Crystal & Symmetry & Functional & Remark & Result & measured \\
\hline
half-Heusler ScPdBi & - & r²SCAN & - & net magnetic moment μ 0.0 μ_B/atom & - \\
Zr$_{5}$Sn$_{3}$S & #193 & r²SCAN & - & ΔE$_{f}$ -1.0 eV atom⁻¹ & - \\
Na$_{3}$Cd$_{2}$Cl$_{7}$ & #166 & the Bethe-Salpeter equation (on r2SCAN's bands) & - & lowest singlet exciton binding energy from the Bethe–Salpeter equation 0.597 eV & - \\
Sn & R-3 & r²SCAN & - & volume per atom 31 Å^3/atom & Sn (I41/amd): volume = 27.06 Å³/atom (298 K, diffraction) \\
IrVO$_{4}$ & #113 & PBE & - & ΔE$_{f}$ -1.6 eV atom⁻¹ & - \\
Pb$_{3}$WO$_{6}$ & #148 & r²SCAN & - & ρ$_{calc}$ 9.01 g/cm³; cohesive energy (E$_{coh}$) 5.03 eV atom⁻¹ & - \\
LiAlTe$_{2}$ & #122 & the RPA on formation and cohesion (on PBEsol's orbitals) & - & RPA-calculated E$_{form}$ -0.88 eV atom⁻¹; RPA cohesive energy 3.12 eV atom⁻¹ & - \\
RbCr$_{2}$F$_{6}$ & #14 & r2SCAN+U & the magnetic order is undecided & net magnetic moment μ 0.8 μ_B/atom & - \\
Mo$_{2}$O$_{5}$ & #12 & r2SCAN+U & - & ΔE$_{f}$ -1.9 eV atom⁻¹ & - \\
SrRh2B2 & I4/mmm & PBE & - & ρ$_{calc}$ 6.45 g/cm³; E$_{compound}$ − E$_{competing}$ phases 28 meV/atom; cohesive energy (E$_{coh}$) 5.64 eV atom⁻¹; DOS(E$_{F}$) 0.16 per eV per atom & - \\
K2BaPo2 & P-3m1 & r²SCAN & - & ρ$_{calc}$ 4.50 g/cm³; E$_{compound}$ − E$_{competing}$ phases 45 meV/atom; cohesive energy (E$_{coh}$) 2.98 eV atom⁻¹ & - \\
Tb$_{2}$IrAl$_{4}$Si$_{2}$ & #139 & PBE & 4f moments left out & net magnetic moment μ 0.0 μ_B/atom & - \\
Heusler Co$_{2}$VAl & - & r²SCAN & - & ρ$_{calc}$ 6.95 g/cm³; E$_{compound}$ − E$_{competing}$ phases -81 meV/atom; cohesive energy (E$_{coh}$) 4.87 eV atom⁻¹; DOS(E$_{F}$) 0.28 per eV per atom & - \\
Li$_{2}$SiS$_{3}$ & #36 & r2SCAN+rVV10 & - & ρ$_{calc}$ 1.98 g/cm³; E$_{compound}$ − E$_{competing}$ phases -14 meV/atom; cohesive energy (E$_{coh}$) 4.09 eV atom⁻¹ & density = 1.97 g/cm³ (equilibrium orthorhombic, calculated from lattice parameters) \\
Lu$_{3}$O$_{4}$I & #63 & PBE & - & ΔE$_{f}$ -3.2 eV atom⁻¹ & - \\
Ac$_{6}$NiI$_{10}$ & #2 & r2SCAN+rVV10 & - & net magnetic moment μ 0.0 μ_B/atom & - \\
Gd$_{2}$Mo$_{2}$O$_{7}$ & #88 & r2SCAN+U & - & spontaneous magnetization 1.50 T; lowest energy among non-FM spin configurations, referenced to FM 1 meV per magnetic atom & Gd2Mo2O7 (cubic pyrochlore, Fd-3m): saturation moment per atom = 1.436 μB (powder, 2.5 K, magnetisation) \\
LiNbO3-type MgSnO$_{3}$ & - & r2SCANh & - & calculated direct band gap 4.27 eV; ρ$_{calc}$ 5.76 g/cm³ & - \\
BaZnSi & #187 & r²SCAN & - & ΔE$_{f}$ -0.5 eV atom⁻¹ & - \\
LiSbO3 & C2/m & r2SCAN+U & - & volume per atom 12 Å^3/atom & LiSbO3 (Pnna): volume = 10.78 Å³/atom (diffraction) \\
Ag$_{2}$OsTaO$_{6}$ & #14 & r²SCAN & - & max. atomic moment 1.16 μB; spontaneous magnetization 0.00 T; absolute value of the spin polarization at E$_{F}$ 0.0 %; lowest energy among non-FM spin configurations, referenced to FM -168.8 meV per magnetic atom & - \\
Sr2SeS & R-3m & HSEsol & - & volume per atom 28 Å^3/atom & - \\
Mo$_{4}$As$_{2}$S$_{11}$ & #143 & r2SCAN+rVV10 & - & ΔE$_{f}$ -0.7 eV atom⁻¹ & - \\
W$_{2}$CCl$_{2}$ & #164 & r2SCAN+rVV10 & - & volume per atom 17 Å^3/atom & - \\